Computed values

[r2SCAN+rVV10] Cs2TlInAs2 (space group Ibam, #72): cell volume per atom = 34.9 Å³ per atom
[r2SCAN+rVV10] ordered Ge0.5Si0.5N (space group P3m1, #156): cell volume per atom = 12.6 Å³ per atom
[r2SCAN] YMgScS4 (space group Imma, #74): cell volume per atom = 23.1 Å³ per atom
[r2SCAN] HgAl2SiSb4 (space group I-42m, #121): cell volume per atom = 29.8 Å³ per atom
[r2SCAN+rVV10] NaVW2S6 (space group P63/mcm, #193): cell volume per atom = 19.4 Å³ per atom
[r2SCAN+rVV10] ordered Sn2SiTe0.25Se1.25S2.5 (space group P1, #1): cell volume per atom = 25.8 Å³ per atom
[r2SCAN] Li2NdAgBi (space group P4/nmm, #129): cell volume per atom = 22.2 Å³ per atom
[r2SCAN] Li3Pt4Ge (space group R-3m): cell volume per atom = 13.0 Å³ per atom
[r2SCAN+rVV10] LiAg3Te (space group P4/nmm, #129): cell volume per atom = 20.6 Å³ per atom
[r2SCAN] KNb2O4F2 (space group P3221, #154): cell volume per atom = 14.3 Å³ per atom
[r2SCAN+rVV10] Ga3Mo4Se11 (space group P321, #150): cell volume per atom = 22.6 Å³ per atom
[r2SCAN] In3Sn3Mo2S4 (space group P3m1, #156): cell volume per atom = 23.1 Å³ per atom
[r2SCAN+rVV10] Ba3BiN (space group P63/mmc, #194): cell volume per atom = 33.5 Å³ per atom
[HSE06] In2SiO5 (space group Pnnm, #58): cell volume per atom = 14.3 Å³ per atom
[HSE06] K2B2OS4 (space group Pbcn, #60): cell volume per atom = 26.8 Å³ per atom
[HSE06] ordered Li3HfZr2.5Ti0.5Ni4In3Pb (space group Cm, #8): cell volume per atom = 16.2 Å³ per atom
[r2SCAN] LiCd (space group P-6m2, #187): cell volume per atom = 19.3 Å³ per atom
[r2SCAN] Cr3Si4 (space group I4/mmm, #139): cell volume per atom = 11.6 Å³ per atom
[r2SCAN] TaMo3 (space group Fm-3m): cell volume per atom = 16.1 Å³ per atom
[HSE06] Cs2MoSiN4 (space group F-43m): cell volume per atom = 17.6 Å³ per atom
[r2SCAN] SrThOs2Ir2B4 (space group F222, #22): cell volume per atom = 15.2 Å³ per atom
[r2SCAN] Si5As2 (space group Cmcm): cell volume per atom = 21.9 Å³ per atom
[r2SCAN] SnTa2TeO10 (space group P1, #1): cell volume per atom = 11.9 Å³ per atom
[r2SCAN] Zr5Zn2 (space group I4/mmm, #139): cell volume per atom = 20.8 Å³ per atom
[PBEsol] Sn4AsSe3 (space group R-3m, #166): cell volume per atom = 25.4 Å³ per atom
[r2SCAN+rVV10] thallium indium selenide (space group R-3m, #166): cell volume per atom = 26.7 Å³ per atom; vs expt.: TlInSe2 (I4/mcm): volume 27.90 Å³/atom (diffraction)
[r2SCAN] OsCuAl3 (space group P3m1, #156): cell volume per atom = 15.3 Å³ per atom
[r2SCAN] RuRh3Be16Al4 (space group P3m1): cell volume per atom = 9.4 Å³ per atom
[r2SCAN] Ag4AsSe4I (space group I-4, #82): cell volume per atom = 26.2 Å³ per atom
[r2SCAN] MgHgSi (space group F-43m): cell volume per atom = 21.0 Å³ per atom
[HSE06] Zn2Si15P2S (space group P-4m2, #115): cell volume per atom = 19.9 Å³ per atom
[r2SCAN] Ga4As3N (space group P-43m, #215): cell volume per atom = 19.4 Å³ per atom